DFT results

V<sub>2</sub>MnSn<sub>5</sub>Si [C2] | r²SCAN | volume 19.5 Å³ per atom
AuAlS<sub>2</sub> [R3m] | HSE | volume 18.2 Å³ per atom
Ir<sub>4</sub>Pt<sub>6</sub>Ni<sub>2</sub>CuAu<sub>3</sub> [P1], 1.5 GPa | CHGNet 0.3.0 (machine-learned potential) | volume 15.0 Å³ per atom
Hf<sub>2</sub>ZrSe<sub>4</sub>Te<sub>2</sub> [Cm], 6 GPa | r²SCAN+D3(BJ) | volume 23.8 Å³ per atom
NiAu<sub>5</sub> [P2/m] | GGA-PBEsol | volume 16.2 Å³ per atom
Rb2O8IBr [I-4m2], at 7.5 GPa | r²SCAN | volume 15.9 Å³ per atom
SrAu<sub>2</sub>O<sub>2</sub> [I4<sub>1</sub>/amd] | r²SCAN | volume 17.6 Å³ per atom
CuGeIn<sub>2</sub>O<sub>5</sub> [P3m1] | r²SCAN+rVV10 | volume 12.2 Å³ per atom
anti-CdCl2-type diyttrium carbide, -0.75% (10-10) biaxial strain | GGA-PBEsol | volume 22.0 Å³ per atom; vs observed: unstrained Y2C (R-3m): volume 22.71 Å³/atom (diffraction)
Pb<sub>2</sub>CdSeO<sub>6</sub> [Fm-3m] | r²SCANh | volume 12.9 Å³ per atom
ordered AlAs<sub>0.25</sub>Sb<sub>0.75</sub> [R3m] | BLYP | volume 30.2 Å³ per atom
Mg<sub>4</sub>Pt<sub>2</sub>PdAg [R-3m] | HSE | volume 16.2 Å³ per atom